First-principles data

Compound, Symmetry, experiment, Theory, Result
LiSCN, Cmcm, -, r²SCAN+rVV10, formation enthalpy -0.37 eV per atom
TlBa2BiS4, P2/c, -, r²SCAN+rVV10, density 5.66 g cm⁻³; decomposition energy (negative if stable) 13 meV/atom; atomisation energy per atom 4.17 eV per atom
PbGe3Se4, R3m, -, vdW-DF3-opt2, formation enthalpy -0.30 eV per atom
delafossite AgRhO2, R-3m, -, r²SCAN+rVV10, frequency of the lowest Γ-point optical mode 86 1/cm; highest Γ-point phonon frequency including LO–TO splitting 651 1/cm
Pd2AgH2, I4/mmm, -, DFT (r2SCAN), theoretical band gap Eg 0.00 eV
Sb2O3(TeO3), P2_1, -, DFT (r2SCAN), density 5.70 g cm⁻³; decomposition energy (negative if stable) 70 meV/atom; atomisation energy per atom 3.99 eV per atom
moly disulfide, C2/m, MoS2 (R3m): volume 17.73 Å³/atom (diffraction), r²SCAN+rVV10, volume per atom 18.1 Å^3/atom
Li3As, P63/mmc, -, DFT (r2SCAN), electron effective mass 0.31 m₀
Pb3SnSe3I2, R3m, -, hybrid DFT (HSE06), theoretical band gap Eg 1.08 eV
ThHfO4, C2/c, -, "an independent-particle absorption spectrum (r²SCAN, shifted to HSE06's gap)", high-frequency dielectric constant ε∞ in the independent-particle approximation 4.10; independent-particle birefringence Δn in the long-wavelength limit 0.039; static refractive index in the independent-particle approximation 2.02; refractive-index anisotropy Δn at 589 nm (when below the direct energy gap) 0.041; n at 589 nm (for ħω < direct Eg) 2.05; spread of the absorption onset energy E_onset between polarisations 0.21 eV
SrPtBr6, R-3m, -, r²SCAN+rVV10, magnetic moment per atom 0.00 μ_B/atom
Y3Pd, Pnma, -, DFT (r2SCAN), "width of the photon-energy range with indefinite permittivity 0.00 eV; CIE 1976 a,b chroma 3; L* colour parameter 79; CIE a* 0.00; b* value 3; minimum plasma frequency over polarization directions 1.49 eV"